With MACE-MPA-0+D3(BJ) (machine-learned potential), we obtain for ZnAl2GeO6 (space group P-3m1) a volume of 10.4 Å³/atom.
Calculations on bromargyrite (AgBr) with MACE-MPA-0 (machine-learned potential) yield a volume of 25.0 Å³/atom. When AgBr (Fm-3m) is measured, the volume is 24.07 Å³/atom (diffraction).
Calculations on Heusler ZrCu2Al with GGA-PBE yield a volume of 15.3 Å³/atom.
Calculations on chalcopyrite AgAlSe2 with CHGNet 0.3.0+D3(BJ) (machine-learned potential) (remark: doubtful: it relaxed to a cell whose proportions differ from the given one's by over 8%) yield a volume of 23.8 Å³/atom. As measured, it has a volume of 23.83 Å³/atom (diffraction).
With rev-vdW-DF2, we obtain for CoSbH3 (space group Cmcm) a volume of 10.8 Å³/atom.
Calculations on bcc Ag with GFN1-xTB (tight binding) yield a volume of 19.1 Å³/atom. Experimentally, Ag (Fm-3m) has a volume of 16.87 Å³/atom (diffraction).
Calculations on O3-NaRhO2 (ε_biax = -3% in the (0001) plane) with GGA-PBEsol yield a volume of 10.4 Å³/atom. Experiment gives unstrained NaRhO2 (R-3m) a volume of 10.75 Å³/atom (diffraction).
Calculations on ThCr2B6 (space group Immm) (-2% [001] uniaxial strain) with r²SCAN yield a volume of 9.3 Å³/atom. As measured, unstrained ThCr2B6 (Immm) has a volume of 9.67 Å³/atom (diffraction).
With PET-OMat-S (machine-learned potential), we obtain for PbCu2S2 (space group I4/mmm) a volume of 18.1 Å³/atom.
With DFT-LDA, we obtain for SnGe2Si3N8 (space group C2/m) (+1.2% uniaxial strain along [100]) a volume of 9.7 Å³/atom.
Calculations on Ca3ZrOsO7 (space group I4mm) with GGA-PBEsol yield a volume of 13.0 Å³/atom.
Calculations on ZrNbW2N4 (space group Pmm2) (ε_biax = -1% in the (001) plane) with r²SCAN yield a volume of 10.5 Å³/atom.
With DFT-LDA, we obtain for Ga2CS (space group P3m1) (+1% biaxial strain in the (0001) plane) a volume of 15.7 Å³/atom.
With PET-MAD-S 1.6 (machine-learned potential), we obtain for W3GeSi5 (space group Imm2) (ε_biax = +0.8% in the (001) plane) a volume of 13.8 Å³/atom.
Calculations on ordered W0.75Mo0.25 (space group R-3m) (ε_biax = -1% in the (0001) plane) with EAM (force field) yield a volume of 15.7 Å³/atom.
Calculations on ordered Mg0.25Cd0.75O (space group Amm2) with GGA-PBEsol yield a volume of 15.8 Å³/atom.
With PBE+D3, we obtain for rutile MgF2 a volume of 11.4 Å³/atom. As measured, it has a volume of 10.88 Å³/atom (diffraction).
Calculations on NaBiS2 (space group P4/mmm) with PW91 yield a volume of 23.3 Å³/atom.
Calculations on InGaO3 (space group Cm) (ε_biax = +2.4% in the (001) plane) with PET-OMat-S+D3(BJ) (machine-learned potential) yield a volume of 12.8 Å³/atom. Experiment gives unstrained InGaO3 (P63/mmc) a volume of 11.42 Å³/atom (diffraction).
With vdW-DF-C09, we obtain for 1T-NbTe2 (space group P-3m1) (ε_biax = +1.5% in the (0001) plane) a volume of 26.8 Å³/atom. As measured, unstrained NbTe2 (C2/m) has a volume of 26.20 Å³/atom (diffraction).
Calculations on hcp Au with EAM (force field) yield a volume of 16.8 Å³/atom. As measured, it has a volume of 17.77 Å³/atom (diffraction).
With DFT-LDA, we obtain for NaAlSi (space group P4/nmm) a volume of 19.8 Å³/atom. When it is measured, the volume is 21.03 Å³/atom (diffraction).
Calculations on Al3P2As (space group P3m1) with GFN1-xTB (tight binding) yield a volume of 21.5 Å³/atom.
Calculations on ZnCdV2O7 (space group C2) (C2 ordering, 33% unlike pairs) with PET-OMAD-S (machine-learned potential) (remark: doubtful) yield a volume of 13.1 Å³/atom.